We ran PBE+D3(BJ) on PtS2 [P63mc, no. 186] and found that its C33 is 43.68 GPa and its C44 is 18.70 GPa.
We ran MACE-MPA-0 (machine-learned potential) on ordered CoGe0.25Si0.75 [R3, no. 146] (+2% strain applied along the [1-100] axis) and found that its energy relative to the unstrained structure is 4.019 meV atom⁻¹ and its uniaxial stress σ (positive in tension) is 5.671 GPa.
Measurements on NaNiO2 (C2/m) find a = 5.321, b = 2.844, c = 5.582 Å (powder diffraction, on the paper's own axes) and a density of 4.72 g/cm³ (monoclinic low-temperature form). We ran r²SCAN on O'3-NaNiO2 and found that its unit-cell parameter a is 5.325 Å, its unit-cell edge length b is 2.828 Å, its c-axis lattice parameter is 5.537 Å, its mass per unit volume is 4.843 g/cm³, its mean nearest-neighbour distance is 2.001 Å and its interaxial angle β in the conventional cell is 110.8 °.
We ran GGA-PBEsol on InAl3P2As2 [P3m1, no. 156] and found that its frequency of the lowest Γ-point optical mode (negative values denote imaginary frequencies) is 44.54 1/cm.
When VW3 [Cmmm] (+1.6% biaxial strain in the (010) plane) is calculated with AM05, the V/N is 15.4 Å³ per atom.
Measurements on ZnTe (F-43m) find a hole mass of 0.65 m_e (298 K). We ran WC on cubic ZnTe and found that its reciprocal of the direction-averaged inverse hole effective mass is 0.161 m₀.
When ordered PdGe0.5Si0.5 [Pmc21, no. 26] is calculated with GGA-PBEsol, the V/N is 15.2 Å³ per atom.
We ran GGA-PBE on ScGaO3 [C2/m, no. 12] (-2% strain applied along the [100] axis) and found that its effective mass of electrons is 0.45 m₀.
We ran BLYP on SrIn2TiO6 [R32, no. 155] and found that its V/N is 14.6 Å³ per atom.
We ran GGA-PBEsol on NaLaHf2O6 [I-42m, no. 121] and found that its reciprocal of the direction-averaged inverse hole effective mass is 1.138 m₀.
We ran r²SCAN on a nanosheet of GeSb2Te4 (remark: doubtful) and found that its ionization potential is 5.12 eV.
When B2 W0.5Mo0.5 (-4.5% [111] uniaxial strain, lateral dimensions fixed) is calculated with PET-OMAD-S (machine-learned potential), the frequency of the lowest Γ-point optical mode (negative values denote imaginary frequencies) is 198.4 1/cm.
When In4PAs2Sb [Amm2, no. 38] is calculated with GGA-PBE (remark: without LO-TO splitting), the maximum zone-center phonon frequency (no LO-TO splitting) is 275 1/cm.
When Mo4GaSe8 [F-43m] is calculated with GGA-PBEsol, the total magnetic moment per atom is 0.06 Bohr magnetons per atom.
When GeSi2N4 [P21/m] (-1.6% biaxial strain in the (001) plane) is calculated with PET-MAD-S 1.6 (machine-learned potential), the V/N is 10.8 Å³ per atom.
We ran GGA-PBEsol on Ga7AlP6Sb2 [Pm, no. 6] (-3% biaxial strain parallel to (001)) and found that its energy relative to the unstrained structure is 18.16 meV atom⁻¹ and its average in-plane stress (tensile positive) is -4.429 GPa.
We ran r²SCAN on SnWO5 [Pm, no. 6] (+2.4% strain applied along the [001] axis) (remark: doubtful) and found that its effective mass of electrons is 0.43 m₀.
Experimentally, unstrained Co2MnGa (Fm-3m) has a band gap of 0 eV (a metal, no gap). When full-Heusler Co2MnGa (-0.75% strain applied along the [110] axis) is calculated with GGA-PBE, the calculated bandgap energy is 0.00 eV.
We ran MACE-MPA-0+D3(BJ) (machine-learned potential) on ordered Sc0.5In0.5N [R-3m, no. 166] and found that its V/N is 11.8 Å³ per atom.
When K2CdZnAs2 [P-6m2] is calculated with PET-OMat-S (machine-learned potential), the modulus of rigidity (Hill average) is 18.10 GPa, the modulus of elasticity (Hill average) is 44.44 GPa, the C11 is 80.36 GPa, the C12 is 29.56 GPa, the C13 is 5.98 GPa and the C33 is 33.61 GPa.
When ordered AlTe0.5Se0.5 [R3m, no. 160] is calculated with r2SCAN+rVV10, the V/N is 28.1 Å³ per atom.
When HfZr2TiN4 [Pmm2] is calculated with rSCAN, the calculated bandgap energy is 0.00 eV.
In experiments on Co2SiO4 (Pnma) at ambient pressure, the volume is 10.56 Å³/atom (diffraction). When Co2SiO4 [Fd-3m, no. 227] (external pressure of 12 GPa) is calculated with GGA-PBE, the V/N is 9.2 Å³ per atom.
When KNa2SbCl6 [P4/m] is calculated with r2SCAN+rVV10, the calculated bandgap energy is 1.33 eV.
We ran HSE06 on NaCrSe2 [R-3m] and found that its calculated bandgap energy is 1.34 eV.
We ran WC on CaCu5-type LaNi5 [P6/mmm, no. 191] (-0.8% biaxial strain parallel to (0001)) and found that its total magnetic moment per atom is 0.19 Bohr magnetons per atom.
When BiRuSc2O6 [R3, no. 146] (external pressure of 5 GPa) is calculated with SCAN, the density of states within about 0.2 eV of the Fermi energy is 0.373 states/eV per atom, the spin polarization near the Fermi level is -99.91 % and the largest atomic spin magnetic moment is 0.766 μB.
We ran LDA on Bi2TeSe [P3m1] (remark: doubtful: the gap is so narrow that the bands may be crossed or inverted) and found that its calculated smallest direct gap is 0.164 eV.
We ran LDA on Cu2Cl3 [R-3c, no. 167] and found that its calculated bandgap energy is 0.00 eV.
When SnSi5 [P3m1, no. 156] is calculated with GGA-PBEsol, the C44 is 43.68 GPa, the νH is 0.256, the theoretical Vickers hardness (Hv, empirical model) is 6.967 GPa, the longitudinal sound speed in the polycrystalline material is 6.593 km/s, the speed of sound (shear waves, polycrystal) is 3.778 km/s and the θD from elastic constants is 444.7 K.
When Ag2HfWS6 [R3, no. 146] is calculated with MACE-MPA-0 (machine-learned potential) (remark: without LO-TO splitting), the maximum zone-center phonon frequency (no LO-TO splitting) is 409 1/cm.
When CaCuF3 [P2/m] is calculated with PET-MAD-S 1.6 (machine-learned potential) (remark: without LO-TO splitting), the maximum zone-center phonon frequency (no LO-TO splitting) is 560 1/cm.